Calculations on the Pd24Co7Zr (1 1 0) surface [Pm-3m] with DFT (r2SCAN) yield a surface energy of 1.8 J m-2.
Calculations on SrCa11O12F12 [P1] with DFT (r2SCAN) yield a V/N of 13 A^3/atom.
Calculations on a neutral S vacancy in Ag2MgSiS4 [I-42m] (S-rich) with DFT (r2SCAN) yield a defect formation enthalpy ΔHf of 2.6 eV.
With hybrid DFT (HSE06), we obtain for Cd7CaO8 [Fmm2] a V/N of 15 A^3/atom.
With DFT (r2SCAN), we obtain for SnLiTe2 [R-3m] a volumetric mass density of 5.70 g/cc, a formation energy with respect to competing phases of 23 meV atom⁻¹, a cohesive energy per atom of 2.89 eV per atom and a total DOS at the Fermi energy of 0.30 per eV per atom.
Calculations on AlZn6Ca2 [R-3m] with r²SCAN+rVV10 yield a bulk modulus B0 of 68 GPa.
With hybrid DFT (HSE06), we obtain for InMo4O6 [P4/mbm] an E_form of -1.5 eV per atom.
Calculations on thortveitite-type cadmium pyrovanadate with DFT (r2SCAN) yield a single-particle level of the hole polaron measured from the VBM of 1.30 eV and an energy gain upon hole self-trapping of 0.326 eV.
With DFT (r2SCAN), we obtain for Fe2Lu [P6_3/mmc] a net spin moment of 1.3 Bohr magnetons per atom. As measured, Fe2Lu (Fd-3m) has a saturation moment per atom of 0.99 μB (4.2 K, saturation magnetization).
Calculations on V4SiC2 [Cmcm] (compare: mixture) with RPBE against the same mixture relaxed again yield a RPBE reaction energy for formation from the competing phases of 51 meV atom⁻¹.
With r²SCAN+rVV10, we obtain for Zn5Zr3 [Cmcm] an elongation of the equilibrium morphology of 1.03, an equilibrium morphology flatness of 1.01, a dominant facet family's share of the equilibrium crystal shape (ECS) area of 19 %, an area-weighted mean surface energy from the Wulff construction of 1.954 J m-2, a formation energy of a 5 nm nanoparticle of -0.057 eV per atom and a sphericity (Wulff construction) of 0.97.
With DFT (r2SCAN), we obtain for Mo4W5 [I4/mmm] a shear modulus μ of 146 GPa and a Young's modulus of elasticity of 378 GPa.
Calculations on Ga2BaAs2 [P2_1/c] with r²SCAN+rVV10 yield a bulk modulus B0 of 45 GPa.
With r²SCAN+rVV10, we obtain for the RuHg7Cu16Si8Te24S8 (1 1 0) surface [Cm] a surface energy of 0.5 J m-2.
With DFT (r2SCAN), we obtain for the Au3Ca7 (0 0 1) surface [Pbca] a surface energy of 0.6 J m-2.
With PBE0, we obtain for Zr7Hf8AuO32 [P1] a calculated band gap of 2.9 eV.
With hybrid DFT (HSE06), we obtain for VLiCs2O4 [Cmc2_1] a calculated minimum direct band gap of 5.71 eV and a calculated band gap with SOC of 5.63 eV. Experimentally, it has an optical gap of 3.7 eV (at an unstated temperature, by diffuse reflectance, on a polycrystalline sample).
With DFT (r2SCAN), we obtain for Zr3HfN2 [Amm2] (slab: large) (remark: −3.17 eV and −3.51 eV on other faces) a r²SCAN adsorption energy of F of -3.594 eV.
Calculations on a neutral Te monovacancy in HgAg2GeTe3S [Cm] (Te-rich chemical potentials) with r²SCAN+rVV10 yield a defect formation enthalpy ΔHf of 1.5 eV.
With hybrid DFT (HSE06), we obtain for Tl3SiTe3 [P-1] a calculated band gap of 1.4 eV.
Calculations on In2ZnCu2S5 [Cm] with DFT (r2SCAN) yield a lowest antisite pair formation energy of 0.02 eV.
Calculations on alpha-strontium disilicide with DFT (r2SCAN) yield a net spin moment of 0.0 Bohr magnetons per atom.
With DFT (r2SCAN), we obtain for ZnLiGe [P-6m2] a shear modulus μ of 39 GPa and a Young's modulus of elasticity of 96 GPa.
With hybrid DFT (HSE06), we obtain for Sc2(CN2)3 [R-3c] a calculated minimum direct band gap of 4.71 eV.